Simulation summary

SevenNet-l3i5 (machine-learned potential) run on anatase-type O2Zr finished: volume per atom = 15 A^3/atom; vs lab value: O2Zr (P21/c): volume 11.73 Å³/atom (298 K, diffraction)
PBE run on Al2Ga2In3P7 (space group R3m) finished: hole effective mass (harmonic mean over directions) = 0.248 m₀
GLLB-SC run on ordered ZnS0.5Se0.5 (space group P3m1), (0001)-plane biaxial strain: -0.75% finished: computed bandgap energy = 2.9 eV
PBEsol run on theta-CuGa2, ε_biax = -2.25% in the (001) plane, all other strains zero finished: lowest ω_opt(Γ) (< 0 if imaginary) = 75.05 cm⁻¹